Computed values

Measurements on FeNbO4 (phase not stated) find a band gap of 2.05 eV (indirect, photoelectrolysis quantum efficiency). Measurements on FeNbO4 (alloy, Pbcn) find a band gap of 2.08 eV (photoelectrochemical spectral response). With GW (G0W0 from r2SCAN), we obtain for FeNbO4 (C2/m) a computed smallest direct band-gap energy Eg,dir of 3.22 eV, a computed fundamental gap including spin–orbit effects of 3.10 eV, a QP renormalization factor Z_VBM of 0.71 and a Z factor at the conduction band edge of 0.66.
Calculations on alpha-Rb2Al2O(BO3)2 with HSE06 yield a computed smallest direct band-gap energy Eg,dir of 6.08 eV and a computed fundamental gap including spin–orbit effects of 6.04 eV.
With HSE06, we obtain for In2NpCl6 (P42/mnm, #136) a computed smallest direct band-gap energy Eg,dir of 1.81 eV.
With HSE06, we obtain for Na2MoF8 (P1, #1) a computed smallest direct band-gap energy Eg,dir of 4.43 eV and a computed fundamental gap including spin–orbit effects of 4.43 eV.
With HSE06, we obtain for NaNdFeWO6 (P21, #4) (remark: 4f levels left out) a computed smallest direct band-gap energy Eg,dir of 2.49 eV and a computed fundamental gap including spin–orbit effects of 2.31 eV.
Calculations on Al(NH3)2Br3 (C2/m, #12) with r2SCAN+rVV10 yield a computed smallest direct band-gap energy Eg,dir of 4.57 eV.
With HSE06, we obtain for Bi3Se2S2Cl (C2/m) a computed smallest direct band-gap energy Eg,dir of 1.40 eV, a computed fundamental gap including spin–orbit effects of 0.31 eV and a computed Eg^dir (with SOC) of 0.60 eV.
With HSE06, we obtain for monoclinic Na4P4O12·4H2O (P21/c, #14) a computed smallest direct band-gap energy Eg,dir of 7.19 eV and a computed fundamental gap including spin–orbit effects of 7.19 eV.
With HSE06, we obtain for AlSiPo (R-3m, #166) a computed smallest direct band-gap energy Eg,dir of 1.39 eV, a computed fundamental gap including spin–orbit effects of 1.00 eV and a computed Eg^dir (with SOC) of 1.06 eV.
Calculations on GdSeBr (Pmmn, #59) with r2SCAN+rVV10 yield a computed smallest direct band-gap energy Eg,dir of 2.72 eV.
Calculations on Rb3Sc3TiSe8 (R-3m, #166) with HSE06 yield a computed smallest direct band-gap energy Eg,dir of 1.49 eV, a computed fundamental gap including spin–orbit effects of 1.33 eV and a computed Eg^dir (with SOC) of 1.33 eV.
Calculations on Sr6Cu(CN2)2N3 (P21/c) with HSE06 yield a computed smallest direct band-gap energy Eg,dir of 2.32 eV and a computed fundamental gap including spin–orbit effects of 2.32 eV.
With r2SCAN+rVV10, we obtain for C8H12N6NiO6 (P21/c) a computed smallest direct band-gap energy Eg,dir of 3.44 eV.
With HSE06, we obtain for CuGeON (Pmc21, #26) a computed smallest direct band-gap energy Eg,dir of 2.70 eV and a computed fundamental gap including spin–orbit effects of 2.31 eV.
Calculations on CuAlSeS (I212121) with HSE06 yield a computed smallest direct band-gap energy Eg,dir of 2.63 eV and a computed fundamental gap including spin–orbit effects of 2.62 eV.
Calculations on C24H30Cl2N6Pd (P-1) with HSE06 yield a computed smallest direct band-gap energy Eg,dir of 4.48 eV and a computed fundamental gap including spin–orbit effects of 4.37 eV.
Calculations on CsErP4O12 (P21/c, #14) with HSE06 (remark: 4f levels left out) yield a computed smallest direct band-gap energy Eg,dir of 7.67 eV.
Calculations on C8H14N2O5 (Cc, #9) with HSE06 yield a computed smallest direct band-gap energy Eg,dir of 5.81 eV and a computed fundamental gap including spin–orbit effects of 5.80 eV.
Calculations on Ca2Mg2As3 (C2/m, #12) with HSE06 yield a computed smallest direct band-gap energy Eg,dir of 1.16 eV and a computed fundamental gap including spin–orbit effects of 1.03 eV.
Calculations on ordered Cs0.5Na0.5AlCl4 (R-3, #148) with HSE06 yield a computed smallest direct band-gap energy Eg,dir of 7.01 eV and a computed fundamental gap including spin–orbit effects of 6.98 eV.
Calculations on Cd2ZnTeO6 (R3, #146) with HSE06 yield a computed smallest direct band-gap energy Eg,dir of 2.67 eV, a computed fundamental gap including spin–orbit effects of 2.65 eV and a computed Eg^dir (with SOC) of 2.66 eV.
With HSE06, we obtain for K2FePu3O12 (C2/m, #12) a computed smallest direct band-gap energy Eg,dir of 2.07 eV.
Calculations on RbHoSiSe4 (P21/m, #11) with HSE06 (remark: 4f levels left out) yield a computed smallest direct band-gap energy Eg,dir of 2.93 eV.
Calculations on cubic Mn3B7O13I boracite with HSE06 yield a computed smallest direct band-gap energy Eg,dir of 5.52 eV and a computed fundamental gap including spin–orbit effects of 5.43 eV.
Calculations on NbPS6 (I41/acd, #142) with HSE06 yield a computed smallest direct band-gap energy Eg,dir of 1.27 eV and a computed fundamental gap including spin–orbit effects of 1.28 eV.
Calculations on BaNdAgS3 (Cmcm) with HSE06 (remark: 4f levels left out) yield a computed smallest direct band-gap energy Eg,dir of 2.71 eV.
Calculations on CaC2S2O6F6 (R-3, #148) with HSE06 yield a computed smallest direct band-gap energy Eg,dir of 8.72 eV and a computed fundamental gap including spin–orbit effects of 8.56 eV.
With HSE06, we obtain for Ba3CaCuSi6O17 (Ama2, #40) a computed smallest direct band-gap energy Eg,dir of 4.99 eV.
With HSE06, we obtain for Tl2CeGeSe4 (P2/m) a computed smallest direct band-gap energy Eg,dir of 0.88 eV, a computed fundamental gap including spin–orbit effects of 0.76 eV and a computed Eg^dir (with SOC) of 0.76 eV.
With HSE06, we obtain for Ca3DyBi3 (Cc, #9) (remark: 4f levels left out) a computed smallest direct band-gap energy Eg,dir of 1.09 eV.
With HSE06, we obtain for K2AgIn3F12 (R-3m, #166) a computed smallest direct band-gap energy Eg,dir of 4.41 eV, a computed fundamental gap including spin–orbit effects of 4.25 eV and a computed Eg^dir (with SOC) of 4.25 eV.
With HSE06, we obtain for Dy2GeO5 (C2/c, #15) (remark: 4f levels left out) a computed smallest direct band-gap energy Eg,dir of 5.75 eV.